DFT results

We ran revTPSS on the (001) face of Ba2 Hf1 O4 (I4/mmm, no. 139) (20.0 Å thick film) (remark: doubtful: it includes the strain energy of another functional's geometry) and found that its surface formation energy is 0.50 J m⁻².
We ran DFT (r2SCAN) on the (100) face of Br1 F2 K3 (Immm, no. 71) (10.7 Å thick film) and found that its VBM depth below vacuum is 5.14 eV.
We ran MS-B86bl on the (110) face of H6 Li1 Na2 Rh1 (Fm-3m, no. 225) (7.6 Å thick film) and found that its VBM depth below vacuum is 5.50 eV.
When the (11-20) face of Ca1 Cu2 Mg1 P2 (P-3m1, no. 164) (5.9 Å thick film) is calculated with hybrid DFT (HSE06) (remark: doubtful: it includes the strain energy of another functional's geometry), the surface formation energy is 1.04 J m⁻².
We ran DFT (r2SCAN) on Sc6Te4S (C2/m) and found that its density is 4.880 g/cm³, its mean NN distance is 2.640 Å, its cell parameter a is 7.080 Å, its unit-cell parameter b is 11.99 Å, its lattice parameter c is 6.971 Å and its β angle of the conventional unit cell is 110.9 °.
We ran hybrid DFT (HSE06) on the (10-10) face of Ir1 Lu1 Sn1 (P-62m, no. 189) (19.3 Å thick film) and found that its workfunction is 3.82 eV.
We ran hybrid DFT (HSE06) on W at the Cr position (site 3 of 3) in Ba5 Cr5 O14 (P-3m1, no. 164) (sublattice concentration 1/5) (remark: not the ground state) and found that its calculated largest eigenvalue gap in the neighborhood of the Fermi level is 2.217 eV, its calculated electronic gap between occupied and empty levels is 2.217 eV, its cell spin magnetic moment is 10 Bohr magnetons and its largest atomic spin magnetic moment is 2.855 Bohr magnetons.
When Se at the As position in As2 Ga4 In1 P3 (I-4m2, no. 119) (sublattice concentration 1/6) is calculated with hybrid DFT (HSE06), the calculated largest eigenvalue gap in the neighborhood of the Fermi level is 1.515 eV and the calculated electronic gap between occupied and empty levels is 0.000 eV.
When Ba at the Sr position (4-fold site) in Cu1 In1 O3 S1 Sr2 (P4/nmm, no. 129) (sublattice concentration 1/8) is calculated with hybrid DFT (HSE06), the calculated largest eigenvalue gap in the neighborhood of the Fermi level is 1.948 eV and the calculated electronic gap between occupied and empty levels is 1.948 eV. Experiment gives undoped Cu1 In1 O3 S1 Sr2 (P4/nmm) a band gap of 2.29 eV (powder, diffuse reflectance).
We ran DFT (LDA) on C3 Mo1 Si2 (P6₃mc, no. 186) and found that its DOS within ~0.4 eV of E_F is 0.309 states/eV per atom.
We ran DFT (PBEsol) on a neutral Cu interstitial in Mg14CuAl (P-6m2) (48-atom cell, from the pure elements) and found that its formation energy is 0.23 eV.
We ran DFT (r2SCAN) on Nb16 V1 Zr1 (C2/m, no. 12) and found that its mean atomic volume is 18.0 Å³ per atom.